We ran r²SCAN on HfTiCl6 (Fm-3m) and found that its calculated density is 3.040 g/cm3, its average nearest-neighbor distance ⟨dNN⟩ is 2.446 Å, its lattice parameter a is 9.863 Å and its mean distance d_avg of the 2 nearest atoms from the Cl site is 2.466 Å.
In the lab, unstrained TiPt3 (P-3m1) shows a volume of 14.61 Å³/atom (diffraction). We ran PET-OMAD-S (machine-learned potential) on D024 TiPt3 (P63/mmc) (+1% biaxial strain in the (0001) plane) and found that its volume per atom is 15.0 Å^3/atom.
We ran PBE0 on C3H5ClN2O (P21/c) and found that its theoretical band gap is 6.54 eV.
We ran r²SCAN on Pb2P2O5 (Immm) and found that its near-Fermi-level density of states (DOS, window half-width ≈ 0.2 eV) is 0.125 states/eV per atom.
We ran PET-MAD-S 1.6 (machine-learned potential) on V10NbW (C2/m) (ordered variant in C2/m) and found that its volume per atom is 14.2 Å^3/atom.
When PbFe2Cl6 (P-31m) is calculated with PBEsol, the lowest ω_opt(Γ) (< 0 if imaginary) is 37.03 cm^-1.
When Pd6AuCu2Sn3 (Pmmm) is calculated with r²SCAN, the volume per atom is 15.9 Å^3/atom.
When K2SnAs2 (Ibam) is calculated with HSE06, the theoretical minimum vertical band gap is 1.796 eV.
When BaPbHf2O6 (Pmm2) (+2.25% shear deformation between [001] and [010]) is calculated with MACE-MPA-0 (machine-learned potential), the energy difference ΔE with respect to the unstrained lattice is 1.751 meV atom⁻¹ and the tangential stress is 1.686 GPa.
We ran r²SCAN on AgCuZnSnTe4 (Ama2) and found that its near-Fermi-level density of states (DOS, window half-width ≈ 0.4 eV) is 0.245 states/eV per atom and its energy per atom referenced to the I-4 atomic arrangement is 26.72 meV atom⁻¹.
When Zr2Mn3Al (R-3m) (at 5 GPa) is calculated with r²SCAN, the near-Fermi-level density of states (DOS, window half-width ≈ 0.2 eV) is 0.797 states/eV per atom.
We ran r²SCAN on Cr2MoVN4 (P-6m2) and found that its lattice parameter a is 2.764 Å, its c is 10.50 Å, its calculated density is 7.335 g/cm3, its average nearest-neighbor distance ⟨dNN⟩ is 2.054 Å, its shortest Mo–X distance (X in the first shell) is 2.121 Å and its longest Mo bond length in the first coordination shell is 2.121 Å.
We ran SevenNet-0 (machine-learned potential) on RbZnInCl6 (P312) and found that its volume per atom is 30.8 Å^3/atom.
We ran HSE06 on GeSiO4 (Fdd2) (+3% axial strain along [001] at fixed cross-section) and found that its theoretical minimum vertical band gap is 6.183 eV.
We ran PBEsol+DMFT on InCuFe2S4 (I-42m) (+1.5% biaxial strain in the (001) plane) and found that its maximum PM-phase persistent d-shell moment is 2.899 μB and its maximum instantaneous local moment of a d shell is 3.041 μB.
We ran GW (G₀W₀@r2SCAN) on Zn5SeTe4 (Cm) (uniaxial strain ε = +3% along [001]) and found that its theoretical minimum vertical band gap is 2.150 eV.